[PBE+D3(BJ)] ordered Ga0.25Al0.75As (P2/m): mean density of states in a window of roughly ±0.4 eV centred on E_F = 0.320 states/eV per atom
[vdW-DF-cx] K2PtCl6-type Rb2WCl6, neutral V_Rb center, 36-atom cell, from the pure elements (remark: doubtful: it includes the strain energy of another functional's geometry): defect formation enthalpy ΔH_f = 3.52 eV
[r²SCAN] ordered In0.75Al0.25N (Pm): lattice parameter along the a axis = 5.556 Å, b-axis length = 3.419 Å, lattice constant c = 5.973 Å
[GGA-PBE] hcp metallic silver (P6_3/mmc), (0001) surface plane, 11.8 Å film: work function = 4.49 eV [measured: Ag (Fm-3m): work function = 4.74 eV]
[r²SCAN] VCoSi, (110) slab, about 12 Å thick (on the ordered crystal's own axes), with Ga for the outermost Si (remark: doubtful): work function = 4.75 eV
[GGA-PBEsol] hcp elemental ruthenium: atomic volume = 13.3 Å3/atom [measured: volume = 13.55 Å³/atom (diffraction)]
[r²SCAN] NbMo (P2/m), (100) surface plane, 3.7 Å film: mean density of states in a window of roughly ±0.2 eV centred on E_F = 1.064 states/eV per atom
[PBE0] SnSSe (P2/m), two-dimensional crystal, 2 layers: calculated band gap = 2.15 eV [measured: SnSSe (alloy, P-3m1): band gap = 1.59 eV (nanostructure, diffuse reflectance)]